First-principles data

Within SOGGA, ordered Hg<sub>0.75</sub>Cd<sub>0.25</sub>Se<sub>0.25</sub>Te<sub>0.75</sub> (space group Pmm2) (remark: without LO-TO splitting) is found to have a highest phonon wavenumber at q = 0 (without LO–TO splitting) of 163 cm-1.
hexagonal tricobalt nitride was studied in MACE-MPA-0 (machine-learned potential) (remark: without LO-TO splitting), where its highest phonon wavenumber at q = 0 (without LO–TO splitting) equals 430 cm-1.
KB2NbO6 (space group R-3) was studied in DFT-PBEsol (remark: without LO-TO splitting), where its highest phonon wavenumber at q = 0 (without LO–TO splitting) equals 1211 cm-1.
Nb2Pd3 (space group Immm) (+3% uniaxial strain along [010], other dimensions held) was studied in MACE-MPA-0 (machine-learned potential) (remark: without LO-TO splitting), where its highest phonon wavenumber at q = 0 (without LO–TO splitting) equals 170 cm-1.
CoSi (cobalt monosilicide) (space group C2/m) was studied in PET-OMAD-S (machine-learned potential) (remark: without LO-TO splitting), where its highest phonon wavenumber at q = 0 (without LO–TO splitting) equals 435 cm-1. In experiments on CoSi (B20 cubic, P213), the highest zone-centre phonon is 423.4 cm⁻¹ (single crystal, 40 K, inelastic neutron scattering).
RbK2LaI6 (space group R3) was studied in DFT-PBEsol (remark: without LO-TO splitting), where its highest phonon wavenumber at q = 0 (without LO–TO splitting) equals 135 cm-1.
Within DFT-PBEsol, Be2Zn3SSe4 (space group R3m) (remark: without LO-TO splitting) is found to have a highest phonon wavenumber at q = 0 (without LO–TO splitting) of 546 cm-1.
ordered In<sub>0.25</sub>Al<sub>0.75</sub>P<sub>0.75</sub>As<sub>0.25</sub> (space group Amm2) (P = 0.5 GPa) was studied in DFT-r2SCAN (remark: without LO-TO splitting), where its highest phonon wavenumber at q = 0 (without LO–TO splitting) equals 421 cm-1.
IrBaCsH<sub>6</sub> (space group F-43m) was studied in rev-vdW-DF2 (remark: without LO-TO splitting), where its highest phonon wavenumber at q = 0 (without LO–TO splitting) equals 1939 cm-1.
LaMgZn2 (space group Amm2) was studied in DFT-HSE06 (remark: without LO-TO splitting), where its highest phonon wavenumber at q = 0 (without LO–TO splitting) equals 191 cm-1.
LuCsSeTe (space group R3m) was studied in DFT-r2SCAN (remark: without LO-TO splitting), where its highest phonon wavenumber at q = 0 (without LO–TO splitting) equals 160 cm-1.
ZnV2O4 (space group Fd-3m) was studied in PET-OMat-S (machine-learned potential) (remark: not the ground state; without LO-TO splitting), where its highest phonon wavenumber at q = 0 (without LO–TO splitting) equals 635 cm-1.
Within PET-MAD-S 1.6 (machine-learned potential), AgInTe<sub>2</sub> (silver indium telluride) (space group R3m) (remark: without LO-TO splitting) is found to have a highest phonon wavenumber at q = 0 (without LO–TO splitting) of 186 cm-1. Experimentally, AgInTe2 (I-42d) has a highest zone-centre phonon of 168 cm⁻¹ (far-infrared reflectivity).
Cs<sub>2</sub>PuCl<sub>6</sub> (dicesium plutonium hexachloride) (space group P-3m1) was studied in DFT-PBEsol (remark: without LO-TO splitting), where its highest phonon wavenumber at q = 0 (without LO–TO splitting) equals 290 cm-1.
Within MACE-MPA-0 (machine-learned potential), CuRbSeTe<sub>2</sub> (space group C2/c) (remark: without LO-TO splitting) is found to have a highest phonon wavenumber at q = 0 (without LO–TO splitting) of 160 cm-1.
Within DFT-HSE06, Cd5S2Se3 (space group R3m) (+0.5% biaxial strain in the (0001) plane) (remark: without LO-TO splitting) is found to have a highest phonon wavenumber at q = 0 (without LO–TO splitting) of 288 cm-1.
Within PET-MAD-S 1.6 (machine-learned potential), ordered Cd<sub>0.5</sub>Zn<sub>0.5</sub>SiAs<sub>2</sub> (space group I-4) (remark: without LO-TO splitting) is found to have a highest phonon wavenumber at q = 0 (without LO–TO splitting) of 385 cm-1.
Within DFT-r2SCAN, Cu2SiS3 (space group Cmc21) (+2% uniaxial strain along [100], other dimensions held) (remark: without LO-TO splitting) is found to have a highest phonon wavenumber at q = 0 (without LO–TO splitting) of 540 cm-1.
Within DFT-r2SCAN, Rh<sub>2</sub>TiGe<sub>2</sub> (space group I4/mmm) (+1% (001) biaxial strain) (remark: without LO-TO splitting) is found to have a highest phonon wavenumber at q = 0 (without LO–TO splitting) of 339 cm-1.
isoferroplatinum (Pt<sub>3</sub>Fe) (+3% [110] uniaxial strain) was studied in MACE-MPA-0 (machine-learned potential) (remark: not the ground state; without LO-TO splitting), where its highest phonon wavenumber at q = 0 (without LO–TO splitting) equals 183 cm-1.
ordered Mg<sub>0.375</sub>Hg<sub>0.625</sub>S<sub>0.625</sub>Te<sub>0.375</sub> (space group P3m1) was studied in PET-OMat-S (machine-learned potential) (remark: without LO-TO splitting), where its highest phonon wavenumber at q = 0 (without LO–TO splitting) equals 345 cm-1.
Within r²SCAN+rVV10, GaSb<sub>3</sub>Se<sub>4</sub>Te<sub>2</sub> (space group R3m) (+1.6% (0001) biaxial strain) (remark: without LO-TO splitting) is found to have a highest phonon wavenumber at q = 0 (without LO–TO splitting) of 197 cm-1.
Within DFT-HSE06, Al5N4P (space group Imm2) (remark: without LO-TO splitting) is found to have a highest phonon wavenumber at q = 0 (without LO–TO splitting) of 792 cm-1.
Within PET-MAD-S 1.6 (machine-learned potential), RhYLiSb (space group F-43m) (remark: without LO-TO splitting) is found to have a highest phonon wavenumber at q = 0 (without LO–TO splitting) of 311 cm-1.